{"compound": "tetragonal thallium gallium disulfide", "space_group": "I4/mcm", "method": "GLLB-SC", "m_e* [m0]": 0.34}
{"compound": "trigonal TaNbC₂", "space_group": "P3m1", "method": "PBEsol", "remark": "doubtful: it includes the strain energy of another functional's geometry", "ΔE_f [eV/atom]": -0.43}
{"compound": "rhombohedral LuSnPBr", "space_group": "R3m", "system": "+0.75% axial strain in the [0001] direction", "method": "rVV10", "cell volume per atom [Å³ per atom]": 28.2}
{"compound": "zinc-blende ZnTe", "observed": "band gap = 2.2 eV (cubic, 298 K)", "method": "GW (G0W0 from PBEsol)", "theoretical bandgap energy [eV]": 1.94}
{"compound": "tetragonal KFeTi₂O₆", "space_group": "P4/mmm", "method": "r2SCAN", "cell volume per atom [Å³ per atom]": 11.2}
{"compound": "Ruddlesden-Popper Sr2SnO4", "space_group": "I4/mmm", "system": "+1.2% biaxial strain in the (100) plane", "observed": "unstrained Sr2SnO4 (Cmce): optical gap = 4.6 eV (roughly, at an unstated temperature, by optical absorption)", "method": "PBE", "theoretical minimum vertical band gap [eV]": 3.110}
{"compound": "Sc2AlN3", "space_group": "P-3m1", "system": "+1% uniaxial strain along [1-100]", "method": "MACE-MPA-0 (machine-learned potential)", "cell volume per atom [Å³ per atom]": 10.6}
{"compound": "germanium-I", "method": "LAK", "theoretical minimum vertical band gap [eV]": 0.183}
{"compound": "bcc iron", "system": "uniaxially strained by +2.25% along [110], zero transverse strain", "observed": "unstrained Fe (Im-3m): ordered moment = 2.2 μB (for Fe, polarized neutron diffraction)", "method": "LDA", "DOS at E_F [states/eV per atom]": 1.016, "⟨v_F⟩ [10⁵ m/s]": 4.176, "near-E_F spin polarization [%]": 35.90, "highest spin moment of any atom [Bohr magnetons]": 1.962, "uniaxial stress σ (positive in tension) [GPa]": 8.849}
{"compound": "orthorhombic magnesium silicon nitride", "space_group": "Pna2₁", "method": "PBE", "cell volume per atom [Å³ per atom]": 11.0}
{"compound": "antiperovskite Cr₃GaN", "system": "uniaxially strained by +3% along [111], zero transverse strain", "method": "PBE", "near-Fermi-level density of states (DOS, window half-width ≈ 0.2 eV) [states/eV per atom]": 1.095, "energy difference ΔE with respect to the unstrained lattice [meV/atom]": 10.04, "uniaxial stress σ (positive in tension) [GPa]": 9.486}
{"compound": "Sn3GeSi2N8", "space_group": "Imm2", "system": "+3.38% shear strain between [001] and [010]", "method": "PBEsol", "theoretical bandgap energy [eV]": 0.80}
{"compound": "Ca2V2O5", "space_group": "Pbam", "system": "+2.4% uniaxial strain along [100]", "method": "PBE", "remark": "not the ground state", "total magnetic moment per atom [μ_B/atom]": 0.41}
{"compound": "orthorhombic W₃MoO₁₂", "space_group": "Amm2", "system": "-2% axial strain in the [100] direction", "method": "PBEsol", "remark": "doubtful", "harmonic mean of the directional hole effective masses [m0]": 1.606}
{"compound": "WSbI", "space_group": "P-6m2", "system": "on the lattice of WBiI", "method": "r2SCAN+rVV10", "theoretical bandgap energy [eV]": 0.00}
{"compound": "W4Se5Te3", "space_group": "P3m1", "system": "-1.5% biaxial strain in the (0001) plane", "method": "PBE+D3(BJ)", "energy difference ΔE with respect to the unstrained lattice [meV/atom]": 6.476, "⟨σ_∥⟩ (tension positive) [GPa]": -3.254}
{"compound": "rhombohedral yttrium orthoaluminate", "space_group": "R-3c", "method": "GW (G0W0 from PBE)", "theoretical minimum vertical band gap [eV]": 7.210}
{"compound": "trigonal HfZrWN₃", "space_group": "P3m1", "method": "MACE-MPA-0 (machine-learned potential)", "ΔE_f [eV/atom]": -1.19}
{"compound": "ZrSe", "space_group": "P63/mmc", "system": "on the lattice of ZrTe", "method": "LDA", "remark": "without LO-TO splitting", "highest Γ-point phonon frequency [cm-1]": 144}
{"compound": "monoclinic Hf₂TiGeO₈", "space_group": "P2", "method": "r2SCAN", "theoretical bandgap energy [eV]": 3.50}
{"compound": "tetragonal MnFePtNi₉", "space_group": "P4mm", "system": "(110)-plane biaxial strain: -2.4%", "method": "r2SCAN", "total magnetic moment per atom [μ_B/atom]": 1.06}
{"compound": "monoclinic Mg₂GeSiN₄", "space_group": "Pc", "system": "+1.2% axial strain in the [100] direction", "method": "PET-OMAD-S (machine-learned potential)", "cell volume per atom [Å³ per atom]": 11.3}
{"compound": "hexagonal InSn", "space_group": "P6₃/mmc", "method": "PET-MAD-S 1.6 (machine-learned potential)", "wavenumber of the lowest-lying optical phonon at the Brillouin zone centre (negative if imaginary) [cm-1]": 75.22}
{"compound": "wurtzite SiGe", "space_group": "P6₃mc", "system": "+1% axial strain in the [1-100] direction", "observed": "Si0.5Ge0.5 (diamond-type random alloy, Fd-3m): highest zone-centre phonon = 490 cm⁻¹ (film, 300 K, Raman scattering)", "method": "PET-MAD-S 1.6 (machine-learned potential)", "remark": "without LO-TO splitting", "highest Γ-point phonon frequency [cm-1]": 412}
{"compound": "tetragonal Sr₃ZnFe₂O₆", "space_group": "P4/mmm", "method": "LDA", "cell volume per atom [Å³ per atom]": 12.5}
{"compound": "rhombohedral Ge₉C", "space_group": "R3m", "method": "PBE", "B_0 [GPa]": 66}
{"compound": "Zn2GeHfO6", "space_group": "R3", "system": "+1.6% biaxial strain in the (0001) plane", "method": "PBEsol", "perpendicular strain ε_⊥ along the (0001) normal [%]": -1.394}
{"compound": "In₂Ga₂Se₃Te", "system": "2D form", "method": "HSE06@PBE", "theoretical bandgap energy [eV]": 1.84}
{"compound": "willemite-II silicon nitride", "space_group": "I-43d", "system": "at 15 gigapascals", "observed": "Si3N4 (P63/m) at ambient pressure: volume = 10.39 Å³/atom (200 K, diffraction)", "method": "PBEsol", "cell volume per atom [Å³ per atom]": 9.1}
{"compound": "tetragonal stannous fluoride", "space_group": "P4₁2₁2", "system": "+0.8% axial strain in the [100] direction", "method": "PET-OMat-S (machine-learned potential)", "remark": "without LO-TO splitting", "highest Γ-point phonon frequency [cm-1]": 407}
{"compound": "orthorhombic NaMgPO₃", "space_group": "Cmcm", "method": "r2SCAN", "remark": "doubtful", "near-Fermi-level density of states (DOS, window half-width ≈ 0.4 eV) [states/eV per atom]": 0.624}
{"compound": "cubic barium zirconate", "system": "-0.8% axial strain in the [111] direction", "observed": "unstrained BaZrO3 (cubic perovskite, Pm-3m): smallest direct gap = 5.3 eV (Γ-Γ)", "method": "GW (G0W0 from PBE)", "theoretical minimum vertical band gap [eV]": 4.799}